Simulation summary

| Crystal | Symmetry | Case | Method | E_vac − E_CBM [eV] | measured |
|---|---|---|---|---|---|
| alpha-GeSe | - | two-dimensional structure, 2L | optB86b-vdW | 3.67 | GeSe (Pnma): electron affinity = 4.27 eV (ionisation energy less the band gap) |
| ordered Mg0.5Zn0.5O(11-20) slab | P3m1, trigonal | 9.8 Å slab | r2SCAN | 3.29 | - |
| As2 Te3 | C2/m, monoclinic | two-dimensional structure, 1-layer | r²SCAN+D3(BJ)-ATM | 4.03 | - |
| PbSnSSe | R3m | (11-20) surface, 6.3 Å film | revTPSS | 3.86 | - |